HfZrO4 in Pc, -1% biaxial strain in the (001) plane by DFT (PBEsol) -> orientationally averaged effective hole mass (harmonic average) 1.984 mₑ, strain energy per atom 3.100 meV atom⁻¹, average in-plane stress (tensile positive) -4.165 GPa
trigonal ordered AlP0.5As0.5 in P3m1 by MACE-MPA-0+D3(BJ) (machine-learned potential) -> volume 21.4 Å³ per atom
trigonal GeBi4Te7 in P-3m1, under 6 GPa by GFN1-xTB (tight binding) (remark: without LO-TO splitting) -> maximum zone-center phonon frequency (no LO-TO splitting) 208 1/cm
orthorhombic AsAl3B4N8 in Pmm2 by DFT (LDA) -> mean density of states in a window of roughly ±0.4 eV centred on E_F 0.268 states/eV per atom
tetragonal PbLaAlO4 in I4mm by DFT (PBEsol) -> elastic modulus C13 120.0 GPa, elastic modulus C33 223.1 GPa, elastic modulus C44 46.75 GPa, ν_VRH 0.325, aggregate compressional wave velocity V_P 5.435 km/s, transverse sound velocity v_t of the polycrystalline aggregate 2.765 km/s
tetragonal Si2C3 in I-4m2, [001] axis strained by +2.4%, remaining dimensions unchanged by DFT (LDA) -> orientationally averaged effective hole mass (harmonic average) 0.535 mₑ, strain energy per atom 8.376 meV atom⁻¹, axial stress under uniaxial loading (tensile positive) 12.14 GPa
trigonal BAlAsSb in P3m1 by PBE0 -> computed minimum direct band gap 2.225 eV
hexagonal boron nitride in P-6m2 by DFT (LDA) -> computed minimum direct band gap 4.265 eV; vs experimental value: BN (hexagonal (h-BN), P63/mmc): smallest direct gap 6.4 eV (film, 300 K, photocurrent spectroscopy)